First-principles data

DFT-PBE predicts that hexagonal Co2Ge in P63/mmc has a density of states within about 0.2 eV of the Fermi level of 1.118 states/eV per atom. rev-vdW-DF2 predicts that cubic perovskite calcium hafnate (remark: doubtful) has a hole mass (harmonic mean over directions) of 1.240 m_e. LAK gives HgNi3C in Pm-3m a volume of 12.0 Å³ per atom. In experiments on Fe (Fm-3m), a = 3.59 Å (fcc, metastable fcc phase). In experiments on Fe (α, Im-3m), the density is 7.87 g/cm³. DFT-PBEsol gives Fe in Fm-3m a density of 9.220 g/cm³, a mean distance to the nearest neighbour of 2.423 Å, a lattice constant a of 3.427 Å and a mean distance from the Fe site to its 12 nearest neighbours of 2.423 Å. DFT-PBEsol predicts that Zn3MgO4 in Amm2 (-3.6% uniaxial strain along [010]) has a lattice constant a of 3.220 Å, a lattice constant b of 6.219 Å, a lattice constant c of 9.351 Å, a density of 5.044 g/cm³, a mean distance to the nearest neighbour of 1.963 Å and a shortest distance from O to its first shell of neighbours of 1.957 Å. SevenNet-l3i5 (machine-learned potential) gives MoW3B8 in P3m1 a volume of 9.3 Å³ per atom. DFT-PBE predicts that potassium niobium oxide in Pm-3m (-1% biaxial strain in the (001) plane) has a calculated smallest direct gap of 2.229 eV. DFT-PBEsol predicts that GeBiInTe4 in I-4m2 (at 8 GPa) (remark: doubtful) has a density of states within about 0.2 eV of the Fermi level of 0.269 states/eV per atom. PET-OMat-S (machine-learned potential) predicts that ZnMgO2 in P-4m2 (-1.6% biaxial strain in the (110) plane) has an energy relative to the unstrained cell of 2.301 meV/atom and a mean in-plane stress, positive in tension of -1.916 GPa. HSE06@PBE gives antifluorite lithium telluride (at 2 GPa) a calculated band gap of 3.03 eV. MACE-MPA-0 (machine-learned potential) predicts that Ni3Co3GeSi2 in Pm has a bulk modulus of 184 GPa. DFT-PBEsol predicts that PbCdSeTe in P3m1 has a volume of 36.7 Å³ per atom. As measured, SnTl4S4 (P21/c) has a volume of 28.52 Å³/atom (293 K, diffraction). DFT-PBEsol gives SnTl4S4 in P-43m a volume of 28.5 Å³ per atom. DFT-PBEsol predicts that Ni6FeMn in P4/mmm (+1% biaxial strain in the (100) plane) has a density of states within about 0.2 eV of the Fermi level of 0.760 states/eV per atom, a spin polarisation near the Fermi level of -35.03 %, a largest spin moment on one atom of 3.224 μB, an energy relative to the unstrained cell of 1.819 meV/atom and a mean in-plane stress, positive in tension of 2.622 GPa. DFT-PBE predicts that Ag2YB2C in I4/mmm has a volume of 13.8 Å³ per atom. DFT (LDA) gives BiAlO3 in R-3c (at 2.5 GPa) a volume of 10.4 Å³ per atom. DFT-PBE gives NaLaZr2O6 in Imm2 (+5.4% shear strain between [010] and [001]) a mean distance to the nearest neighbour of 2.153 Å, a shortest distance from La to its first shell of neighbours of 2.365 Å and a longest distance from La to its first shell of neighbours of 2.474 Å. PET-OMat-S (machine-learned potential) gives NiHg4 in Im-3m (at 1.5 GPa) a volume of 23.1 Å³ per atom. optB88-vdW gives platinum ditelluride in P-3m1 (remark: doubtful: it relaxed to a cell whose proportions differ from the given one's by over 8%) a density of states at the Fermi level of 0.436 states/eV per atom and a mean Fermi velocity of 4.722 10⁵ m/s. GLLB-SC gives AlB2N3 in P6_3/mmc a calculated smallest direct gap of 5.273 eV. DFT-PBEsol gives Zn2CaP2 in P-3m1 (-1% biaxial strain in the (0001) plane) a hole mass (harmonic mean over directions) of 0.218 m_e, an energy relative to the unstrained cell of 2.352 meV/atom and a mean in-plane stress, positive in tension of -1.922 GPa. PET-OMat-S (machine-learned potential) predicts that Cu2WTi in P4/mmm has a shear modulus (Hill average) of 58.60 GPa, a Young's modulus (Hill average) of 157.4 GPa, an elastic constant C11 of 227.9 GPa, an elastic constant C12 of 147.1 GPa, an elastic constant C13 of 134.0 GPa and an elastic constant C33 of 223.9 GPa. DFT-r2SCAN predicts that SnTiCd2O6 in R3 (-1% biaxial strain in the (0001) plane) has a volume of 12.4 Å³ per atom. DFT-PBE gives Sn3Si in R3m a density of states within about 0.2 eV of the Fermi level of 0.086 states/eV per atom.